Calculated properties

NiSe(101) surface [P4_2/mnm], 9.3 Å thin film
functional: DFT-LDA
calculated band gap: 0.0 eV

PbSnSTe [P21/m], (010) surface, 6.5 Å film
functional: HSE
calculated band gap: 0.9 eV

FeP4 [C2221], (110) surface, 8.9 Å film
functional: HISS
calculated band gap: 2.3 eV
experiment: bulk FeP4 (monoclinic, P21/c): band gap = 0.32 eV (300 K, thermal gap, twice the resistivity activation energy, resistivity vs temperature)

W3S4Te2 [Cm], sheet, 1 layer
functional: r²SCAN+D3(BJ)
calculated band gap: 1.6 eV

NiCO5 [P1]
functional: HSE
remark: doubtful: the run may have ended in a false, metastable or unconverged electronic or spin state
calculated band gap: 2.5 eV

BaMg [Pmma]
functional: HSE
calculated band gap: 0.0 eV

Mn3Fe, film, in (0001) orientation,, approximately 12 Å in thickness, {0001}-oriented in the parent hexagonal frame, tin in place of the outermost iron
functional: mBEEF
calculated band gap: 0.0 eV

Sc2HfPd3Ge3 [Amm2]
functional: HSEsol
calculated band gap: 0.0 eV

Ta6Al7 [R-3m]
functional: HSE
calculated band gap: 0.0 eV

L12 Ni3Si(311) surface, 7.3 Å thin film
functional: HSE
calculated band gap: 0.0 eV
experiment: bulk Ni3Si (Pm-3m): band gap = 0 eV (metallic, no gap)

fluorite-type PtSn2(110) surface, 4.6 Å thin film
functional: HSE
calculated band gap: 0.0 eV

Ti3Ru [P4/mmm], (110) surface, 8.6 Å film
functional: HSE03
calculated band gap: 0.0 eV

ordered In0.25Al0.75P0.5As0.5 [Amm2]
functional: GGA-PBEsol
calculated band gap: 0.9 eV

CuAg4Al4 [I4/mmm]
functional: GGA-PBEsol
calculated band gap: 0.0 eV

Rh4Co5(100) surface [I4/mmm], 7.7 Å thin film
functional: HSE
calculated band gap: 0.0 eV

La5FeAg2, film, in (010) orientation,, film thickness ~12 Å, plane indexed on the ordered lattice
functional: HSE12s
calculated band gap: 0.0 eV

Ir5Pt [Cmmm]
functional: HSE
calculated band gap: 0.0 eV

Ag3BiO4 [P-43n]
functional: HSEsol
calculated band gap: 0.0 eV

Mg2La3Au3Sn [Amm2]
functional: HSE
calculated band gap: 0.0 eV

ZrGa2Al3(001) surface [C2/c], 15.6 Å thin film
functional: HSE
calculated band gap: 0.0 eV

PbHfO3 [R-3]
functional: HSE
remark: doubtful: it relaxed to a cell whose proportions differ from the given one's by over 8%
calculated band gap: 4.1 eV
experiment: PbHfO3 (perovskite, Pbam): band gap = 3.4 eV (optical measurement)

K2MnH6(110) surface [Fm-3m], 11.4 Å thin film
functional: r²SCAN+rVV10
calculated band gap: 3.2 eV

BaPd5Ga2(100) surface [Immm], 9.9 Å thin film
functional: HSEsol
calculated band gap: 0.0 eV

BaSr2Zn [P4mm]
functional: SCAN+rVV10
calculated band gap: 0.0 eV

ordered W0.5Mo0.5Ge, film, in (11-20) orientation,, approximately 10 Å thick
functional: GAM
calculated band gap: 0.0 eV

D019 Fe3Ga [P63/mmc], (10-10) surface, 13.2 Å film
functional: HSEsol
calculated band gap: 0.0 eV

Ba2Ga3Si(11-20) surface [P-6m2], 8.6 Å thin film
functional: r²SCAN+SOC
calculated band gap: 0.0 eV

TiIrCoGe(100) surface [I-4m2], 3.8 Å thin film
functional: GGA-PBEsol
calculated band gap: 0.0 eV

ZrTi2Ir [Ama2]
functional: PBEsol+DMFT
calculated band gap: 0.0 eV

InGaNAs [R3m]
functional: r²SCAN
calculated band gap: 0.0 eV

beta-ZrSi [Cmcm]
functional: HSE
calculated band gap: 0.0 eV
experiment: ZrSi (phase not stated): band gap = 0 eV (metallic, no gap)

V5GaAl2(100) surface [I4/mmm], 5.5 Å thin film
functional: HSE
calculated band gap: 0.0 eV